WP2 (tungsten diphosphide) (C2/m, no. 12), -3% [100] uniaxial strain
functional: revTPSS
DOS within ~0.2 eV of EF: 0.278 states/eV per atom

MgCN2 (R-3m)
functional: RPA@r²SCAN
energy relative to the P63/mmc phase: 6.35 meV/atom

Ti2Pt2GaSb (I-42d, no. 122)
functional: HSE06
calculated energy gap: 1.43 eV

Ti2ZnGa3 (R-3m, no. 166), in the unit cell of Zr2ZnGa3
functional: HSE12s+SOC
DOS within ~0.2 eV of EF: 0.474 states/eV per atom

HfNbN2 (Pmmn)
functional: r²SCAN+SOC
calculated energy gap: 0.00 eV

CsMgSb (P4/nmm, no. 129)
functional: PET-OMAD-S (machine-learned potential)
min. optical phonon freq. at Γ (imag. as negative): 52.82 cm-1

CaLaAsSe (R3m)
functional: PBEsol
CBM effective mass: 0.31 m₀

SnGe3 (R3m, no. 160)
functional: HSE06
mean atomic volume: 25.9 Å^3/atom

Mg2AgInS4 (I-42m, no. 121)
functional: PBEsol
remark: without LO-TO splitting
highest phonon wavenumber at q = 0 (without LO–TO splitting): 343 cm-1

MnPd2Pb (Fm-3m, no. 225)
functional: r²SCAN+rVV10
DOS within ~0.2 eV of EF: 0.422 states/eV per atom
mean Fermi velocity ⟨vF⟩: 7.552 10⁵ m/s
spin polarisation near the Fermi level: -0.37 %
maximum local spin moment: 4.346 Bohr magnetons

In3Ga5P2As6 (R3m), at 3 GPa
functional: PBEsol
min. optical phonon freq. at Γ (imag. as negative): 24.63 cm-1

MoN2 (molybdenum dinitride) (P-6m2, no. 187)
functional: DD-RSH-CAM
calculated energy gap: 1.17 eV

CdHgTe2 (P-4m2, no. 115), under 8 GPa
functional: PBEsol
mean atomic volume: 29.8 Å^3/atom

zinc blende magnesium telluride
functional: TM
calculated minimum direct band gap: 2.792 eV
observed: band gap = 3.5 eV (quoted in the Experimental column of Table 1)

BaCaAu4Si4 (Cmmm, no. 65)
functional: HSE06
remark: without LO-TO splitting
highest phonon wavenumber at q = 0 (without LO–TO splitting): 398 cm-1

Ni6SiAs (P4/mmm, no. 123)
functional: HISS
remark: without LO-TO splitting
highest phonon wavenumber at q = 0 (without LO–TO splitting): 334 cm-1

Mg2ZnO3 (Pmmm)
functional: PET-OMAD-S (machine-learned potential)
mean phonon thermal conductivity κph at a temperature of 300 K: 11.11 W/(m·K)
isotropic average of the lattice thermal conductivity tensor at 300 K in the absence of isotopic disorder: 11.40 W/(m·K)

Al5Sn (Cmmm, no. 65)
functional: PBEsol
formation energy per atom: 0.08 eV atom⁻¹

La3ZnCdSn2 (Imm2)
functional: AM05
DOS within ~0.4 eV of EF: 0.903 states/eV per atom

V3PtN (Pm-3m)
functional: PET-OMAD-S (machine-learned potential)
mean atomic volume: 11.7 Å^3/atom

TaNiGa (I4mm, no. 107)
functional: LDA
formation energy per atom: -0.34 eV atom⁻¹

Sc4Te7Se (Cm, no. 8)
functional: BEEF-vdW
formation energy per atom: -0.98 eV atom⁻¹

AuCd2InS4 (I-42m, no. 121)
functional: SevenNet-0 (machine-learned potential)
formation energy per atom: -0.46 eV atom⁻¹

Li2InBr3 (P-4m2, no. 115), under 4 GPa
functional: r²SCAN+D3(BJ)-ATM
remark: without LO-TO splitting
highest phonon wavenumber at q = 0 (without LO–TO splitting): 463 cm-1